{"formula": "nickel monogermanide (NiGe)", "sg": "P2₁3, No. 198", "xc": "DFT (r2SCAN)", "average volume per atom [Å³/atom]": 12.7, "experiment": "NiGe (Pnma): volume 13.40 Å³/atom (diffraction)"}
{"formula": "Zn2SnO4", "sg": "I-42m", "xc": "DFT (PBEsol)", "average volume per atom [Å³/atom]": 14.3}
{"formula": "Ba3TiSn2O9", "sg": "P-3m1", "xc": "r²SCAN+D3(BJ)-ATM", "average volume per atom [Å³/atom]": 13.5}
{"formula": "AlB₄N₅", "sg": "I4̄, No. 82", "case": "ε_biax = +1.5% in the (001) plane", "xc": "DFT (PBEsol)", "average volume per atom [Å³/atom]": 6.8}
{"formula": "Rb₄H₂O₂BrCl", "sg": "Pm, No. 6", "xc": "hybrid DFT (HSE06)", "average volume per atom [Å³/atom]": 26.1}
{"formula": "Ti3Co", "sg": "Immm", "xc": "hybrid DFT (HSE06)", "average volume per atom [Å³/atom]": 14.7}
{"formula": "cubic spinel germanium(IV) nitride", "case": "uniaxial strain ε = +2% along [001]", "xc": "PET-OMAD-S (machine-learned potential)", "average volume per atom [Å³/atom]": 10.0}
{"formula": "wurtzite boron monophosphide", "case": "uniaxial strain ε = +1.6% along [112̄0]", "xc": "GFN1-xTB (tight binding)", "average volume per atom [Å³/atom]": 12.1, "experiment": "unstrained BP (F-43m): volume 11.77 Å³/atom (diffraction)"}
{"formula": "Na3SeF", "sg": "Pm-3m", "xc": "DFT-LDA", "average volume per atom [Å³/atom]": 17.0}
{"formula": "Ba5CaSi2O2", "sg": "Imm2", "xc": "DFT (PBEsol)", "average volume per atom [Å³/atom]": 27.9}
{"formula": "AgSO4", "sg": "P-1", "xc": "DFT (PBEsol)", "average volume per atom [Å³/atom]": 14.0}
{"formula": "ScIn2AlN4", "sg": "Cmmm", "xc": "SevenNet-0 (machine-learned potential)", "average volume per atom [Å³/atom]": 11.7}
{"formula": "Cd8S6SeTe", "sg": "R3m", "xc": "PET-OMAD-S (machine-learned potential)", "average volume per atom [Å³/atom]": 26.2}
{"formula": "Ba₃Bi₂", "sg": "P3̄m1, No. 164", "xc": "PBEsol+U", "average volume per atom [Å³/atom]": 44.8}
{"formula": "Ba2SrLaO4", "sg": "C2/m", "xc": "MACE-MPA-0 (machine-learned potential)", "average volume per atom [Å³/atom]": 19.9}
{"formula": "Pb₂Ge₂STe₃", "sg": "R3m, No. 160", "case": "ε_biax = +1.2% in the (0001) plane", "xc": "hybrid DFT (HSE06)", "average volume per atom [Å³/atom]": 29.6}
{"formula": "LuAl₂Ga₂N₅", "sg": "R3m, No. 160", "xc": "DFT-LDA", "average volume per atom [Å³/atom]": 11.7}
{"formula": "Mn2InGe", "sg": "I4mm", "xc": "PET-OMat-S (machine-learned potential)", "average volume per atom [Å³/atom]": 15.4}
{"formula": "GaAlNAs", "sg": "P222₁, No. 17", "case": "ε_biax = +2% in the (010) plane", "xc": "PET-OMat-S (machine-learned potential)", "average volume per atom [Å³/atom]": 16.9}
{"formula": "Y₃Sc₂GaN₆", "sg": "Cmmm, No. 65", "xc": "PET-OMAD-S (machine-learned potential)", "average volume per atom [Å³/atom]": 12.7}
{"formula": "AgGaSi₅", "sg": "P4/mmm, No. 123", "xc": "HISS+SOC", "average volume per atom [Å³/atom]": 16.7}
{"formula": "SnFBr", "sg": "P21/m", "xc": "DFT-LDA", "average volume per atom [Å³/atom]": 23.7}
{"formula": "SrRu₂O₆", "sg": "P3̄1m, No. 162", "xc": "DFT (PBEsol)", "average volume per atom [Å³/atom]": 13.5}
{"formula": "HfFeIrIn", "sg": "F4̄3m, No. 216", "xc": "SCAN", "average volume per atom [Å³/atom]": 15.6}